Formula; Symmetry; System; observed; Theory; Volume per atom [Å³ per atom]
WNb; Cmme; -; -; PET-OMAD-S (machine-learned potential); 16.6
orthorhombic Zr10Cu4InGa intermetallic; Cmmm; under 10 GPa pressure; -; r²SCAN; 17.8
ZrTe5; Cmcm; -0.75% uniaxial strain along [001]; -; LDA; 31.9
bismuthinite (Bi2S3); Pnma; -; volume = 25.36 Å³/atom (diffraction); rev-vdW-DF2; 25.0
monoclinic Cd5HgO6 (cadmium mercury oxide); C2/m; +1.6% isotropic strain within the (001) plane; -; r²SCAN; 13.6
hexagonal NiCo6Ge (nickel cobalt germanide); P-6m2; -; -; vdW-DF2; 12.0
NiIr5; Cmmm; +2% biaxial strain in the (001) plane; -; GGA-PBEsol; 13.8
monoclinic PbSnTe2 (lead tin telluride); P2/m; -; -; r²SCAN; 33.7